Simulation summary

At the B3LYP level, In2Al2BP5 (Cm) (+2.4% biaxial strain in the (010) plane) shows a calculated energy gap of 2.02 eV.
According to HSE, CrB-type scandium monosilicide (under an applied pressure of 4 GPa) has a calculated energy gap of 0.00 eV. As measured, ScSi (Cmcm) at ambient pressure has a band gap of 0 eV (metallic, no gap).
At the PET-OMat-S (machine-learned potential) level, rhombohedral SnSi7C3Ge5 (No. 160) shows a lowest ω_opt(Γ) (< 0 if imaginary) of 41.46 cm^-1.
According to r2SCAN+D3(BJ), 1T-niobium diselenide (under uniaxial strain of -1.2% in the [11-20] direction) has a volume of 21.7 Å^3/atom. Experiment gives unstrained NbSe2 (P-6m2) a volume of 22.24 Å³/atom (diffraction).
At the r²SCAN level, cubic MnGa4 (No. 229) (shear strain of +4.5% between the [110] and [001] directions) (remark: not the ground state) shows a net spin moment of 0.17 μB/atom.
According to r²SCAN, LaIrAs (I41md) (-3% uniaxial strain along [100]) has a lattice parameter c of 15.11 angstrom, a density of 10.23 g/cm3, a mean nearest-neighbor separation of 2.703 angstrom, a shortest La nearest-neighbour distance of 3.192 angstrom, a maximum first-shell bond length around lanthanum of 3.353 angstrom and an average Poisson strain of 1.068 %.
According to HSE, tetragonal Mn4Co3Pt (No. 123) has a density of states within about 0.2 eV of the Fermi energy of 0.536 states/eV per atom, a spin polarization P close to the Fermi level of -58.44 % and a largest local magnetic moment (spin contribution) of 3.815 μ_B.
At the r2SCAN+rVV10 level, monoclinic PdGeS2Se (No. 12) ((010) biaxial strain, ε∥ = +1.5%, ε⊥ = 0) shows a harmonic average of the effective mass of holes over crystal directions of 1.444 m_0, an E_strain of 1.095 meV per atom and a mean in-plane normal stress in the tension-positive convention of 0.610 GPa.
According to SevenNet-l3i5+D3(BJ) (machine-learned potential), trigonal Hf2SnS4Se2 (No. 156) has a stiffness matrix element C44 of 11.81 GPa and a νH of 0.257.
According to optB88-vdW, orthorhombic CaLu3Se4 (No. 65) has a density of states within about 0.2 eV of the Fermi energy of 0.435 states/eV per atom, a Voigt–Reuss–Hill shear modulus of 37.39 GPa, an E_Hill of 96.77 GPa, a νH of 0.294, a polycrystalline longitudinal sound velocity of 4.013 km s⁻¹ and an isotropic aggregate VS of 2.168 km s⁻¹.
According to r²SCAN, triclinic ordered Ba2Sn0.75Ge0.25P2 (No. 1) has a maximum first-shell bond length around phosphorus of 2.489 angstrom.
At the GGA-PBEsol level, orthorhombic LaTeO (No. 64) shows a density of states within about 0.4 eV of the Fermi energy of 0.215 states/eV per atom.
At the SCAN level, orthorhombic Al5P2Bi3 (No. 44) (at the lattice parameters of Al5P2Sb3) shows a calculated energy gap of 0.00 eV.
According to DFT-LDA, hexagonal MnAl6Ge2 (No. 189) (at the lattice parameters of MnAl6Sn2) has a net spin moment of 0.04 μB/atom.
According to r²SCAN, monoclinic La6BiSbS6 (No. 8) has an E_f of -2.13 eV/atom.
At the AM05 level, orthorhombic HfTi2SiO8 (No. 59) shows a harmonic average of the effective mass of holes over crystal directions of 2.143 m_0.